[r2SCAN] RaInGeH (P3m1): average volume per atom = 25.5 Å3/atom
[r2SCAN] Ra4SrUO8 (C2/m): average volume per atom = 20.1 Å3/atom
[r2SCAN] Ta3V2B2 (Cmmm): average volume per atom = 12.9 Å3/atom
[r2SCAN] Eu2HF4 (R-3m): average volume per atom = 14.3 Å3/atom
[r²SCAN+rVV10] Sc2VTe4 (Cm): average volume per atom = 27.4 Å3/atom
[r²SCAN+rVV10] TiCCl4F4 (P-1): average volume per atom = 19.7 Å3/atom
[r²SCAN+U] KCoO2 (I-42d): average volume per atom = 15.7 Å3/atom; vs experiment: KCoO2 (P4/nmm): volume 14.36 Å³/atom (diffraction)
[r2SCAN] LiPaCu2P2 (P-3m1): average volume per atom = 15.2 Å3/atom
[r²SCAN+rVV10] CuTiO3 (P4/nmm): average volume per atom = 12.0 Å3/atom
[r²SCAN+U+rVV10] rhombohedral LaFeO3 (R-3c): average volume per atom = 12.1 Å3/atom; vs experiment: LaFeO3 (Pnma): volume 12.11 Å³/atom (diffraction)
[r2SCAN] Li2AgNbO4 (I-42m): average volume per atom = 12.7 Å3/atom
[HSE06] hexagonal K3Bi (P63/mmc): average volume per atom = 45.5 Å3/atom; vs experiment: volume 45.17 Å³/atom (diffraction)
[r2SCAN] Na2RuSbO6 (R-3): average volume per atom = 12.6 Å3/atom
[r2SCAN] MnZrF6 (P63/mmc): average volume per atom = 17.4 Å3/atom
[r2SCAN] Li2ZnGeS4 (I-4): average volume per atom = 20.0 Å3/atom; vs experiment: Li2ZnGeS4 (Pc): volume 19.84 Å³/atom (296 K, diffraction)
[PBE] Sc2B3C5 (Amm2): average volume per atom = 9.1 Å3/atom
[r2SCAN] RbCu4Se3 (P4/mmm): average volume per atom = 20.1 Å3/atom
[HSE06] Li3MnFe2F12 (I41md): average volume per atom = 11.0 Å3/atom
[r2SCAN] KCuHfSe3 (P21/m): average volume per atom = 24.9 Å3/atom
[r2SCAN] Ag3SbS4 (R3c): average volume per atom = 22.0 Å3/atom
[r²SCAN+U] NaLiFeO3 (Fdd2): average volume per atom = 9.8 Å3/atom
[r²SCAN+rVV10] FeI2 (P42/nmc): average volume per atom = 36.0 Å3/atom
[r²SCAN+rVV10] Cs5SbS4 (P1): average volume per atom = 43.9 Å3/atom
[r2SCAN] Hf3TiO4 (P-6m2): average volume per atom = 11.4 Å3/atom
[r2SCAN] AlZrGe2N5 (R3m): average volume per atom = 11.2 Å3/atom
[r2SCAN] Cs2Pb2S3 (C2): average volume per atom = 40.8 Å3/atom
[r²SCAN+rVV10] AgHgBr3 (Cc): average volume per atom = 29.9 Å3/atom
[r2SCAN] NiV3S6 (P1): average volume per atom = 16.7 Å3/atom
[r2SCAN] inverse perovskite Ti3InN: average volume per atom = 14.8 Å3/atom
[r²SCAN+U] MgVF6 (P-1): average volume per atom = 12.5 Å3/atom
[PBE] V7B6S6 (P-31m): average volume per atom = 11.8 Å3/atom
[r2SCAN] Ni2Si (P-62m): average volume per atom = 10.7 Å3/atom; vs experiment: Ni2Si (P63/mmc): volume 10.22 Å³/atom (diffraction)